PBE run on ScGaN₂ (space group C2/m, no. 12) (remark: doubtful: it includes the strain energy of another functional's geometry) finished: formation energy per atom = -0.9 eV/atom
r²SCAN run on KLaTi2O6 (space group Pmm2) (remark: doubtful: it includes the strain energy of another functional's geometry) finished: formation energy per atom = -3.3 eV/atom
r²SCAN run on NbCoPtAl (space group Pmmm, no. 47) finished: formation energy per atom = -0.4 eV/atom
PET-OMat-S (machine-learned potential) run on Zn₆SSe₅ (space group Cm, no. 8) finished: formation energy per atom = -0.7 eV/atom
revPBE run on B₄AsPSb₂ (space group R3m, no. 160), 2/2 SL (remark: doubtful: it includes the strain energy of another functional's geometry) finished: formation energy per atom = 0.2 eV/atom
PBEsol run on PdPtSi₂ (space group P2₁/m, no. 11), 1/1 SL finished: formation energy per atom = -0.7 eV/atom
MACE-MPA-0 (machine-learned potential) run on Cu2AlInO4 (space group P3m1), 2 + 2 superlattice finished: formation energy per atom = -1.4 eV/atom
MACE-MPA-0 (machine-learned potential) run on AlInB₂N₄ (space group P3m1, no. 156), 3/3 SL finished: formation energy per atom = -0.4 eV/atom
MACE-MPA-0 (machine-learned potential) run on antiperovskite Cu₃PdN finished: formation energy per atom = 0.1 eV/atom
r²SCAN run on TiS2, sheet (remark: doubtful: it includes the strain energy of another functional's geometry) finished: formation energy per atom = -1.5 eV/atom
LDA run on TiCo₂Al (space group P4/mmm, no. 123) (remark: doubtful: it includes the strain energy of another functional's geometry) finished: formation energy per atom = -0.5 eV/atom; vs experiment: TiCo2Al (Fm-3m): formation enthalpy -220 kJ/mol (powder, 298 K, high-temperature direct synthesis calorimetry)
PBE run on HfSiO4 (space group P21/c) finished: formation energy per atom = -2.9 eV/atom; vs experiment: HfSiO4 (hafnon (zircon structure), I41/amd): formation enthalpy -3.5422 eV/atom (298 K, drop solution calorimetry)
vdW-DF2 run on YScIn (space group P3m1), 4 + 4 superlattice (remark: doubtful: it includes the strain energy of another functional's geometry) finished: formation energy per atom = -0.2 eV/atom
PET-OMat-S (machine-learned potential) run on PtTe₂, 2D sheet (remark: doubtful: it includes the strain energy of another functional's geometry) finished: formation energy per atom = -0.4 eV/atom
PET-OMat-S (machine-learned potential) run on HfCd2 (space group Fd-3m) finished: formation energy per atom = 0.1 eV/atom
PET-MAD-S 1.6 (machine-learned potential) run on HfZrMo₂N₄ (space group P-6m2, no. 187), 2/2 SL finished: formation energy per atom = -1.0 eV/atom
PBE run on Al₃Ga₃As₂Sb₄ (space group Pc, no. 7), 2/2 SL finished: formation energy per atom = -0.2 eV/atom
AM05 run on Cd₂MnNiS₄ (space group P3m1, no. 156), 2/2 SL (remark: doubtful: it includes the strain energy of another functional's geometry) finished: formation energy per atom = -0.3 eV/atom
PET-OMAD-S (machine-learned potential) run on Mg₂Pt₂TlHgSi₂ (space group P3m1, no. 156), 2/2 SL finished: formation energy per atom = -0.4 eV/atom
SevenNet-l3i5 (machine-learned potential) run on Hf₂Zr₂H₇O (space group Pm, no. 6), 2/2 SL finished: formation energy per atom = -0.8 eV/atom
PBE+D3(BJ) run on WMoSe₂S₂ (space group P3m1, no. 156), 4/4 SL finished: formation energy per atom = -0.8 eV/atom
r²SCAN run on SrLaGe₄ (space group P6/mmm, no. 191), 2/2 SL (remark: doubtful: it includes the strain energy of another functional's geometry) finished: formation energy per atom = -0.6 eV/atom
PET-MAD-S 1.6 (machine-learned potential) run on InGaSbBi (space group R3m, no. 160), 4/4 SL finished: formation energy per atom = -0.1 eV/atom
SevenNet-l3i5 (machine-learned potential) run on Mg₆O₄SeS (space group P-3m1, no. 164), 2/2 SL finished: formation energy per atom = -2.0 eV/atom